r²SCAN run on orthorhombic Gd4GaSbS9 (Aea2) (remark: in its own antiferromagnetic order) finished: magnetic moment = 0.00 μB per atom
LAK run on tetragonal EuIrGe3 (I4mm) (remark: in its own antiferromagnetic order) finished: magnetic moment = 0.00 μB per atom [experimental value: saturation moment per atom = 1.4 μB (single crystal, in a saturating field, high-field magnetization)]
OFR2 run on lacunar spinel GaV4Se8 (F-43m) finished: magnetic moment = 0.38 μB per atom [experimental value: GaV4Se8 (rhombohedral lacunar spinel, R3m): saturation moment per atom = 0.06462 μB (single crystal, in a saturating field, SQUID magnetometry)]
optB88-vdW run on trigonal manganous bromide (MnBr2) (P-3m1) (remark: in its own antiferromagnetic order) finished: magnetic moment = 0.00 μB per atom
rVV10 run on chalcopyrite AgFeSe2 (I-42d) (remark: in its own antiferromagnetic order) finished: magnetic moment = 0.00 μB per atom
r²SCAN run on CrP4 (C2/c) (remark: in its own antiferromagnetic order) finished: magnetic moment = 0.00 μB per atom
GGA-PBEsol run on ilmenite iron titanium trioxide (R-3) finished: magnetic moment = 0.80 μB per atom
RPBE run on orthorhombic BaCoF4 (Cmc21) (remark: in its own antiferromagnetic order) finished: magnetic moment = 0.00 μB per atom
HSE06 run on cubic perovskite rubidium cobalt trifluoride (remark: in its own antiferromagnetic order) finished: magnetic moment = 0.00 μB per atom
B3LYP run on hexagonal Th7Rh3 (P63mc) finished: magnetic moment = 0.00 μB per atom
optB86b-vdW run on Heusler Rh2MnGe (Fm-3m) (remark: in its own antiferromagnetic order) finished: magnetic moment = 0.00 μB per atom [experimental value: saturation moment per atom = 1.07 μB (L21, spontaneous magnetisation at 4.2 or 5 K)]
HSE06 run on tetragonal uranium tetraboride (UB4) (P4/mbm) finished: magnetic moment = 0.47 μB per atom